First-principles data

## hcp Cu [P63/mmc], +3% biaxial strain in the (0001) plane
GFN1-xTB (tight binding) results
remark: without LO-TO splitting
ω<sub>max</sub>(Γ): 154 cm⁻¹

## Al<sub>6</sub>AsS<sub>4</sub> [Cmcm]
DFT-PBEsol results
remark: without LO-TO splitting
ω<sub>max</sub>(Γ): 421 cm⁻¹

## TiTa<sub>3</sub>Co<sub>7</sub>Cu [P3m1]
PET-OMat-S (machine-learned potential) results
remark: without LO-TO splitting
ω<sub>max</sub>(Γ): 358 cm⁻¹

## TaWV<sub>2</sub>S<sub>8</sub> [P3m1]
rVV10 results
remark: without LO-TO splitting
ω<sub>max</sub>(Γ): 402 cm⁻¹

## V<sub>3</sub>Mn<sub>4</sub>Ge [R-3m]
MACE-MPA-0 (machine-learned potential) results
remark: without LO-TO splitting
ω<sub>max</sub>(Γ): 290 cm⁻¹

## CH<sub>3</sub>F<sub>2</sub>NOS [P-1], at 1 GPa
PET-OMAD-S+D3(BJ) (machine-learned potential) results
remark: without LO-TO splitting
ω<sub>max</sub>(Γ): 3067 cm⁻¹

## Cu<sub>2</sub>InGa<sub>4</sub> [C2/m]
PET-MAD-S 1.6 (machine-learned potential) results
remark: without LO-TO splitting
ω<sub>max</sub>(Γ): 272 cm⁻¹

## HfTi<sub>3</sub>SiC<sub>2</sub> [Cmcm]
DFT-PBEsol results
remark: without LO-TO splitting
ω<sub>max</sub>(Γ): 634 cm⁻¹

## Ta<sub>2</sub>NiMo<sub>6</sub> [C2/m]
EAM (force field) results
remark: without LO-TO splitting
ω<sub>max</sub>(Γ): 251 cm⁻¹

## K<sub>4</sub>In<sub>4</sub>Po<sub>3</sub>Te [Cm]
PET-MAD-S 1.6 (machine-learned potential) results
remark: without LO-TO splitting
ω<sub>max</sub>(Γ): 173 cm⁻¹

## U<sub>2</sub>Ni<sub>3</sub>Al [P6<sub>3</sub>/mmc]
SevenNet-0 (machine-learned potential) results
remark: without LO-TO splitting
ω<sub>max</sub>(Γ): 318 cm⁻¹

## CoPt12Ni3 [P4/mmm]
EAM (force field) results
remark: without LO-TO splitting
ω<sub>max</sub>(Γ): 204 cm⁻¹

## ZrNiSi<sub>3</sub> [Cmmm]
DFT-PBEsol results
remark: without LO-TO splitting
ω<sub>max</sub>(Γ): 512 cm⁻¹

## As2OS2 [P4/nmm]
HSE06+D3(BJ) results
remark: without LO-TO splitting
ω<sub>max</sub>(Γ): 558 cm⁻¹

## MgAuSb [F-43m], +1% biaxial strain in the (001) plane
DFT (r2SCAN) results
remark: without LO-TO splitting
ω<sub>max</sub>(Γ): 198 cm⁻¹

## ordered LiIn<sub>0.5</sub>Ga<sub>0.5</sub>Se<sub>2</sub> [I-42m]
hybrid DFT (HSE06) results
remark: doubtful: it relaxed to a cell whose proportions differ from the given one's by over 8%; without LO-TO splitting
ω<sub>max</sub>(Γ): 422 cm⁻¹

## Ru2Ni [Cmcm]
DFT-PBEsol results
remark: without LO-TO splitting
ω<sub>max</sub>(Γ): 248 cm⁻¹

## KRuBi<sub>2</sub>O<sub>6</sub> [R3]
SevenNet-l3i5 (machine-learned potential) results
remark: without LO-TO splitting
ω<sub>max</sub>(Γ): 542 cm⁻¹

## BaCeFe2O6 [P4/mmm]
SevenNet-l3i5 (machine-learned potential) results
remark: without LO-TO splitting
ω<sub>max</sub>(Γ): 587 cm⁻¹

## CuPo [F-43m]
DFT (r2SCAN) results
remark: without LO-TO splitting
ω<sub>max</sub>(Γ): 164 cm⁻¹

## CdSnGePAs [P1]
DFT-PBEsol results
remark: without LO-TO splitting
ω<sub>max</sub>(Γ): 324 cm⁻¹

## GaAsAl<sub>4</sub>N<sub>2</sub>P<sub>4</sub> [Cm]
PET-OMAD-S (machine-learned potential) results
remark: without LO-TO splitting
ω<sub>max</sub>(Γ): 790 cm⁻¹

## COS [R3m], at 4.5 GPa
HSE06+D3 results
remark: without LO-TO splitting
ω<sub>max</sub>(Γ): 2092 cm⁻¹
observed: COS (R3m): highest zone-centre phonon = 2004 cm⁻¹ (film, 65 K, infrared transmission at normal incidence)

## Y<sub>4</sub>CuO<sub>7</sub> [C2/m]
MACE-MPA-0 (machine-learned potential) results
remark: without LO-TO splitting
ω<sub>max</sub>(Γ): 545 cm⁻¹

## ordered MnGe<sub>2</sub>Se<sub>0.5</sub>Te<sub>2.5</sub> [C2/m]
SevenNet-0 (machine-learned potential) results
remark: not the ground state; without LO-TO splitting
ω<sub>max</sub>(Γ): 152 cm⁻¹

## Lu<sub>4</sub>FeZn<sub>3</sub> [P4/mmm]
DFT-PBEsol results
remark: without LO-TO splitting
ω<sub>max</sub>(Γ): 182 cm⁻¹

## HfAu4Zn [F-43m]
DFT-PBEsol results
remark: without LO-TO splitting
ω<sub>max</sub>(Γ): 265 cm⁻¹

## SrHfTeO6 [P312]
MACE-MPA-0 (machine-learned potential) results
remark: without LO-TO splitting
ω<sub>max</sub>(Γ): 661 cm⁻¹

## Nb<sub>2</sub>WO<sub>8</sub> [Cm]
PET-OMat-S (machine-learned potential) results
remark: without LO-TO splitting
ω<sub>max</sub>(Γ): 973 cm⁻¹

## Fe10CoPt [P-1]
EAM (force field) results
remark: without LO-TO splitting
ω<sub>max</sub>(Γ): 326 cm⁻¹

## NiAlPb [F-43m]
WC results
remark: without LO-TO splitting
ω<sub>max</sub>(Γ): 221 cm⁻¹

## ordered Mg<sub>0.25</sub>Cd<sub>0.75</sub>Se<sub>0.25</sub>Te<sub>0.75</sub> [Cm]
PET-OMAD-S+D3(BJ) (machine-learned potential) results
remark: without LO-TO splitting
ω<sub>max</sub>(Γ): 284 cm⁻¹